{"compound": "ZnSnN2", "space_group": "Pca21", "system": "(100) surface, 8.9 Å film", "method": "PBE+D3(BJ)", "CBM depth below vacuum [eV]": 4.9}
{"compound": "ZrSnSe4", "space_group": "P2/m", "system": "Sb substituting for Se (next to 2 Sn and 1 Zr), 1 in 16", "method": "r²SCAN", "near-Fermi-level density of states (DOS, window half-width ≈ 0.4 eV) [states/eV per atom]": 0.230}
{"compound": "epsilon-Cu3Sn(100) surface", "space_group": "Pmmn, orthorhombic", "system": "thickness t = 6.4 Å", "method": "WC", "surface energy per unit area [J/m^2]": 1.4}
{"compound": "beta-cobalt(111) surface", "system": "thickness t = 4.0 Å", "method": "RPBE", "remark": "doubtful", "work function φ [eV]": 5.0, "experimental value": "Co (fcc, Fm-3m): work function = 5 eV"}
{"compound": "TiNbCo4", "space_group": "F-43m", "system": "Au substituting for Co, 1 in 16", "method": "PBE", "remark": "doubtful: it includes the strain energy of another functional's geometry", "substitutional energy [eV]": 0.9}
{"compound": "trigonal selenium", "system": "neutral interstitial Cu, 27-atom supercell", "method": "PBE+D3(BJ)", "greatest distance moved by any host atom [Å]": 0.365}
{"compound": "α-silicon nitride", "system": "neutral Si-on-N antisite (site 4 of 4), 28-atom supercell", "method": "HSE06@PBE", "calculated widest band gap in the vicinity of the Fermi level [eV]": 2.350, "calculated occupied-unoccupied gap [eV]": 1.643, "M_tot per cell [Bohr magnetons]": 1, "largest local magnetic moment (spin contribution) [Bohr magnetons]": 0.251, "experimental value": "undoped Si3N4 (P31c): optical gap = 5.6 eV (powder, diffuse reflectance edge)"}
{"compound": "B8C4Te3Se", "system": "sheet", "method": "PBEsol", "remark": "doubtful", "work function φ [eV]": 3.0}
{"compound": "magnesium arsenide", "space_group": "C2/m, monoclinic", "method": "PBE+D3(BJ)", "cell volume per atom [A^3/atom]": 21, "experimental value": "Mg3As2 (Pn-3m): volume = 22.70 Å³/atom (diffraction)"}
{"compound": "HfSiC2(11-20) surface", "space_group": "R3m, rhombohedral", "system": "thickness t = 8.2 Å", "method": "HSE06@PBE", "ionization energy [eV]": 4.2}
{"compound": "BiI3-type vanadium(III) bromide", "method": "optB88-vdW", "total magnetic moment per atom [μB per atom]": 0.5}
{"compound": "Ta3Mo2C5", "space_group": "C2/m", "system": "Zr substituting for Ta (site 1 of 2), 1 in 9", "method": "LDA", "remark": "doubtful: it includes the strain energy of another functional's geometry", "substitutional energy [eV]": -0.7}